According to DFT-PBE, MgHgS₂ [R3m] (remark: doubtful) has a lattice parameter c of 20.12 angstrom.
At the DFT-PBEsol level, layered perovskite Sr2MoO4 [I4/mmm] (+0.8% biaxial strain in the (100) plane) shows a lattice parameter c of 12.91 angstrom, a crystal density of 5.716 g/cm³, an average nearest-neighbor distance ⟨d_NN⟩ of 2.125 angstrom, a minimum first-shell distance around O of 1.931 angstrom, a d_max from O to its first coordination shell of 2.107 angstrom and a relative change in the (100) interplanar spacing of -0.374 %. In the lab, unstrained Sr2MoO4 (I4/mmm) shows a = 3.918, c = 12.854 Å (powder X-ray diffraction).
At the rev-vdW-DF2 level, Mo₄S₂SeTe₅ [P3m1] (+1% uniaxial strain along [11-20]) (remark: doubtful) shows a lattice parameter c of 26.93 angstrom.
At the DFT-PBEsol level, TaNbS₂F₄ [P4/mmm] (-3% uniaxial strain along [100]) shows a lattice parameter c of 9.359 angstrom, a crystal density of 4.605 g/cm³, an average nearest-neighbor distance ⟨d_NN⟩ of 2.070 angstrom, a minimum first-shell distance around Nb of 1.965 angstrom, a d_max from Nb to its first coordination shell of 2.030 angstrom and a mean ε_trans of 0.180 %.
At the DFT-PBE level, Ag2ZnPbS4 [I-42m] (-1.2% biaxial strain in the (100) plane) shows a lattice parameter c of 11.87 angstrom, a crystal density of 5.290 g/cm³, an average nearest-neighbor distance ⟨d_NN⟩ of 2.439 angstrom, a minimum first-shell distance around S of 2.371 angstrom, a d_max from S to its first coordination shell of 2.606 angstrom and a relative change in the (100) interplanar spacing of 1.774 %.
According to rev-vdW-DF2, PbZnSSe [P6̄m2] (remark: doubtful) has a lattice parameter c of 16.69 angstrom.
According to PBE+D3(BJ), AlBN₂ [P6̄m2] (remark: doubtful) has a lattice parameter c of 6.212 angstrom.
At the DFT-PBE level, In₅Ga₂P₄As₃ [R3m] (+1% biaxial strain in the (11-20) plane) shows a lattice parameter c of 72.92 angstrom, a crystal density of 4.750 g/cm³, an average nearest-neighbor distance ⟨d_NN⟩ of 2.557 angstrom, a minimum first-shell distance around Ga of 2.499 angstrom, a d_max from Ga to its first coordination shell of 2.545 angstrom and a relative change in the (112̄0) interplanar spacing of -0.663 %.
According to DFT-PBE, Bi₂VAsO₈ [I4̄] (+0.8% biaxial strain in the (110) plane) has a lattice parameter c of 11.90 angstrom, a crystal density of 7.023 g/cm³, an average nearest-neighbor distance ⟨d_NN⟩ of 1.854 angstrom, a minimum first-shell distance around V of 1.740 angstrom, a d_max from V to its first coordination shell of 1.752 angstrom and a relative change in the (110) interplanar spacing of -0.717 %.
At the DFT-PBEsol level, CdS [P63mc] (+0.5% biaxial strain in the (10-10) plane) shows a lattice parameter c of 27.06 angstrom, a crystal density of 4.814 g/cm³, an average nearest-neighbor distance ⟨d_NN⟩ of 2.528 angstrom, a minimum first-shell distance around Cd of 2.528 angstrom, a d_max from Cd to its first coordination shell of 2.531 angstrom and a relative change in the (101̄0) interplanar spacing of -0.546 %. In experiments on unstrained CdS (wurtzite, zincblende), the density is 4.82 g/cm³ (300 K).
At the DFT-PBEsol level, HgBa₂CoO₄ [P4/mmm] (+0.75% uniaxial strain along [100]) shows a lattice parameter c of 9.897 angstrom, a crystal density of 7.093 g/cm³, an average nearest-neighbor distance ⟨d_NN⟩ of 2.147 angstrom, a minimum first-shell distance around Co of 1.872 angstrom, a d_max from Co to its first coordination shell of 1.890 angstrom and a mean ε_trans of -0.204 %.
At the DFT-PBEsol level, BaSrBi₆ [P4/mmm] (-1% uniaxial strain along [100]) shows a lattice parameter c of 10.22 angstrom, a crystal density of 9.639 g/cm³, an average nearest-neighbor distance ⟨d_NN⟩ of 3.524 angstrom, a minimum first-shell distance around Sr of 3.520 angstrom, a d_max from Sr to its first coordination shell of 3.551 angstrom and a mean ε_trans of 0.430 %.
At the DFT-r2SCAN level, TiZrCN [P4/mmm] (-1.5% uniaxial strain along [100]) shows a lattice parameter c of 4.445 angstrom, a crystal density of 6.070 g/cm³, an average nearest-neighbor distance ⟨d_NN⟩ of 2.222 angstrom, a minimum first-shell distance around N of 2.222 angstrom, a d_max from N to its first coordination shell of 2.254 angstrom and a mean ε_trans of 0.310 %.
At the DFT-PBEsol level, AlB₄N₅ [R3m] (-1% biaxial strain in the (10-10) plane) shows a lattice parameter c of 32.56 angstrom, a crystal density of 3.510 g/cm³, an average nearest-neighbor distance ⟨d_NN⟩ of 1.558 angstrom, a minimum first-shell distance around N of 1.513 angstrom, a d_max from N to its first coordination shell of 1.630 angstrom and a relative change in the (101̄0) interplanar spacing of 0.368 %.
At the DFT-PBE level, Sn2GeSeTe2 [P-3m1] (-1% biaxial strain in the (10-10) plane) shows a lattice parameter c of 10.54 angstrom, a crystal density of 6.217 g/cm³, an average nearest-neighbor distance ⟨d_NN⟩ of 3.010 angstrom, a minimum first-shell distance around Sn of 3.016 angstrom, a d_max from Sn to its first coordination shell of 3.162 angstrom and a relative change in the (101̄0) interplanar spacing of 0.760 %.
At the DFT-PBE level, CdZn₅S₅Se [P3m1] (+0.8% biaxial strain in the (10-10) plane) shows a lattice parameter c of 19.57 angstrom, a crystal density of 4.291 g/cm³, an average nearest-neighbor distance ⟨d_NN⟩ of 2.389 angstrom, a minimum first-shell distance around Se of 2.449 angstrom, a d_max from Se to its first coordination shell of 2.490 angstrom and a relative change in the (101̄0) interplanar spacing of -0.652 %.
According to DFT-r2SCAN, Au₂BiScO₄ [P3̄m1] (+0.75% biaxial strain in the (0001) plane) (remark: doubtful) has a lattice parameter c of 12.39 angstrom.
According to DFT-PBE, CaSnSe₂ [R3̄m] (+0.75% biaxial strain in the (11-20) plane) has a lattice parameter c of 21.26 angstrom, a crystal density of 4.708 g/cm³, an average nearest-neighbor distance ⟨d_NN⟩ of 3.012 angstrom, a minimum first-shell distance around Ca of 2.995 angstrom, a d_max from Ca to its first coordination shell of 3.017 angstrom and a relative change in the (112̄0) interplanar spacing of -0.552 %.
At the DFT-PBE level, Pb₂HfTiO₆ [P4mm] (remark: doubtful) shows a lattice parameter c of 4.315 angstrom.
According to DFT-PBE, Li₂TiF₆ (lithium hexafluorotitanate) [P4₂/mnm] (-1.5% uniaxial strain along [100]) has a lattice parameter c of 9.078 angstrom, a crystal density of 2.912 g/cm³, an average nearest-neighbor distance ⟨d_NN⟩ of 1.924 angstrom, a minimum first-shell distance around Li of 2.043 angstrom, a d_max from Li to its first coordination shell of 2.120 angstrom and a mean ε_trans of 0.441 %. Experiment gives unstrained Li2TiF6 (P42/mnm) a = 4.63, c = 8.935 Å (diffraction).
At the DFT-r2SCAN level, KLiNb₂O₆ [R3m] (-0.8% biaxial strain in the (0001) plane) (remark: doubtful) shows a lattice parameter c of 16.29 angstrom.
According to DFT-PBE, YNi4Al [P-6m2] (-1% biaxial strain in the (10-10) plane) has a lattice parameter c of 3.826 angstrom, a crystal density of 6.861 g/cm³, an average nearest-neighbor distance ⟨d_NN⟩ of 2.483 angstrom, a minimum first-shell distance around Al of 2.412 angstrom, a d_max from Al to its first coordination shell of 2.432 angstrom and a relative change in the (101̄0) interplanar spacing of 0.894 %.
According to DFT-PBE, TiTaCo₆ [P4/mmm] (+3% biaxial strain in the (100) plane) has a lattice parameter c of 7.468 angstrom, a crystal density of 9.889 g/cm³, an average nearest-neighbor distance ⟨d_NN⟩ of 2.546 angstrom, a minimum first-shell distance around Ti of 2.541 angstrom, a d_max from Ti to its first coordination shell of 2.625 angstrom and a relative change in the (100) interplanar spacing of -3.596 %.
According to DFT-PBEsol, LuMnHg₂ [P4/mmm] (+2% biaxial strain in the (100) plane) has a lattice parameter c of 6.950 angstrom, a crystal density of 12.91 g/cm³, an average nearest-neighbor distance ⟨d_NN⟩ of 2.926 angstrom, a minimum first-shell distance around Mn of 2.869 angstrom, a d_max from Mn to its first coordination shell of 2.869 angstrom and a relative change in the (100) interplanar spacing of -2.750 %.
According to DFT-PBEsol, Sr2ZrHfO6 [I4/m] (+3% biaxial strain in the (110) plane) has a lattice parameter c of 8.546 angstrom, a crystal density of 6.317 g/cm³, an average nearest-neighbor distance ⟨d_NN⟩ of 2.201 angstrom, a minimum first-shell distance around O of 2.053 angstrom, a d_max from O to its first coordination shell of 2.146 angstrom and a relative change in the (110) interplanar spacing of -1.451 %.
At the DFT-PBEsol level, chalcopyrite silver gallium selenide (-1.6% uniaxial strain along [100]) shows a lattice parameter c of 11.23 angstrom, a crystal density of 5.711 g/cm³, an average nearest-neighbor distance ⟨d_NN⟩ of 2.475 angstrom, a minimum first-shell distance around Ga of 2.434 angstrom, a d_max from Ga to its first coordination shell of 2.437 angstrom and a mean ε_trans of 0.667 %. Experiment gives unstrained AgGaSe2 (chalcopyrite, I-42d) a = 5.985, c = 10.9 Å (298 K) and a density of 5.84 g/cm³ (X-ray).
According to PBE+D3(BJ), GeC [R-3m] (at 1.5 GPa) (remark: doubtful) has a lattice parameter c of 19.77 angstrom.
At the DFT-PBEsol level, tetragonal BaNi2As2 [I4/mmm] (+3% uniaxial strain along [001]) shows a lattice parameter c of 12.11 angstrom, a crystal density of 6.935 g/cm³, an average nearest-neighbor distance ⟨d_NN⟩ of 2.537 angstrom, a minimum first-shell distance around Ni of 2.328 angstrom, a d_max from Ni to its first coordination shell of 2.328 angstrom and a mean ε_trans of -1.237 %. Experiment gives unstrained BaNi2As2 (I4/mmm) a = 4.112, c = 11.54 Å.
According to DFT-PBE, Sn₃GeSi₂ [P3m1] (+0.5% biaxial strain in the (10-10) plane) has a lattice parameter c of 10.63 angstrom, a crystal density of 4.676 g/cm³, an average nearest-neighbor distance ⟨d_NN⟩ of 2.576 angstrom, a minimum first-shell distance around Sn of 2.639 angstrom, a d_max from Sn to its first coordination shell of 2.879 angstrom and a relative change in the (101̄0) interplanar spacing of -0.302 %.
At the rVV10 level, TiPBr [P-6m2] (-1.5% biaxial strain in the (0001) plane) (remark: doubtful) shows a lattice parameter c of 12.05 angstrom.
According to rev-vdW-DF2, GeSnSe2 [P4mm] (remark: doubtful) has a lattice parameter c of 4.122 angstrom.
According to DFT-PBEsol, Ga₂AlN₃ [P6₃mc] (-3% biaxial strain in the (10-10) plane) has a lattice parameter c of 14.91 angstrom, a crystal density of 5.430 g/cm³, an average nearest-neighbor distance ⟨d_NN⟩ of 1.891 angstrom, a minimum first-shell distance around Al of 1.865 angstrom, a d_max from Al to its first coordination shell of 1.902 angstrom and a relative change in the (101̄0) interplanar spacing of 2.040 %.